| formula | space group | system | measured | functional | remark | result |
|---|---|---|---|---|---|---|
| ScAlN2 | Cm | - | - | PBEsol | - | CBM effective mass 0.22 m₀ |
| HfSn4TiZr4 | P4/m, #83 | - | - | HISS | - | cell volume per atom 21.9 Å3/atom |
| Ti4FeRh | P4/mmm | - | - | PBEsol | - | formation energy per atom -0.45 eV per atom |
| C4O2Se4 | P21/c | +0.75% biaxial strain in the (010) plane | - | r²SCAN+D3(BJ) | - | hole conductivity effective mass (directional harmonic mean) 3.156 m₀; strain energy per atom 0.254 meV atom⁻¹; average in-plane stress (tensile positive) 0.292 GPa |
| CN3Nb3Ti | P3m1, #156 | ε_[11-20] = -1.2%, uniaxial | - | PET-MAD-S 1.6 (machine-learned potential) | - | cell volume per atom 10.7 Å3/atom |
| Pd | Fm-3m, #225 | - | a = 3.89 Å (fcc), density = 12.02 g/cm³ (at STP) | PBEsol | - | a 3.878 Å; density 12.12 g/cm3; average distance from each atom to its closest neighbor 2.742 Å |
| C4Ti2WZr | C2/m, #12 | - | - | r2SCAN | - | average distance from the Ti site to its 6 nearest neighbors 2.194 Å |
| TaMn4Mo5 | P4/mmm | - | - | PBEsol | - | lowest optical-branch frequency at the BZ center (negative for an imaginary mode) 50.62 cm-1 |
| IrMo2Pt5 | Amm2, #38 | - | - | r2SCAN | - | cell volume per atom 15.2 Å3/atom |
| InN4Sc2Y | P2/m, #10 | - | - | LDA | doubtful: it includes the strain energy of another functional's geometry | formation energy per atom -1.62 eV per atom |
| AlAs2In2P | Pm, #6 | - | - | PBEsol | - | cell volume per atom 25.4 Å3/atom |
| chalcopyrite MgP2Si | - | - | band gap = 2.2 eV | r²SCAN+SOC | - | calculated lowest direct bandgap 1.615 eV |
| Au7Ni2 | P-31m | - | - | PBEsol | - | cell volume per atom 15.7 Å3/atom |
| Nb2BiS6 | C2/m | -1.5% biaxial strain in the (001) plane | - | PET-MAD-S 1.6 (machine-learned potential) | - | strain energy per atom 5.339 meV atom⁻¹; average in-plane stress (tensile positive) -2.449 GPa |
| NiSi | Pmmn, #59 | sheared by +5.4% between the [010] and [100] axes | - | optB86b-vdW | - | mean density of states in a window of roughly ±0.2 eV centred on E_F 0.302 states/eV per atom; mean magnitude of the group velocity on the Fermi surface 5.648 10⁵ m/s; strain energy per atom 12.72 meV atom⁻¹; σ_shear 6.470 GPa |
| Zr6ZnSb2 | P-62m | - | - | PBEsol | - | mean density of states in a window of roughly ±0.2 eV centred on E_F 0.639 states/eV per atom |